First-principles data

tetragonal Fe6CoSi [P4/mmm], +1% equibiaxial strain in (110) by PBEsol -> mean atomic volume 10.9 A^3/atom
cubic Sc2GeO4 [Fd-3m], external pressure of 16 GPa by BEEF-vdW -> mean atomic volume 12.3 A^3/atom
chalcopyrite silver aluminum telluride by PET-MAD-S 1.6+D3(BJ) (machine-learned potential) -> mean atomic volume 30.1 A^3/atom [measured: volume 29.31 Å³/atom (diffraction)]
tetragonal V4MoGe3 [I4/mcm] by r²SCAN -> mean atomic volume 14.0 A^3/atom
hexagonal RbTe [P-62m] by r²SCAN -> mean atomic volume 48.5 A^3/atom
rhombohedral Ga2Al2BAs5 [R3m] by GFN1-xTB (tight binding) -> mean atomic volume 20.9 A^3/atom
rhombohedral NbP6O12 [R-3] by PBEsol -> mean atomic volume 15.1 A^3/atom
rhombohedral MgZn6Te7 [R3m], +0.75% equibiaxial strain in (11-20) by r²SCAN -> mean atomic volume 29.5 A^3/atom
rhombohedral SrCa2Al4O9 [R32] by PBEsol -> mean atomic volume 10.6 A^3/atom
hexagonal IrCu11 [P-62m], +3% equibiaxial strain in (11-20) by PET-OMat-S (machine-learned potential) -> mean atomic volume 12.5 A^3/atom
tetragonal La2MnIr4As3 [P-4m2] by r²SCAN (remark: not the ground state; doubtful) -> mean atomic volume 18.5 A^3/atom
MgCd3Te4 [I-42m], +0.75% biaxial strain in the (110) plane by r²SCAN -> mean atomic volume 35.1 A^3/atom
monoclinic Nb4Co3Ni3Cu2 [Pm] by PBEsol -> mean atomic volume 12.6 A^3/atom
tetragonal TiV5C4 [P4/m] by GFN1-xTB (tight binding) -> mean atomic volume 9.3 A^3/atom
monoclinic SnS2O8 [C2/m] by rev-vdW-DF2 -> mean atomic volume 13.4 A^3/atom
cubic Na2LiNiH6 [Fm-3m], external pressure of 6 GPa by MACE-MPA-0 (machine-learned potential) -> mean atomic volume 8.1 A^3/atom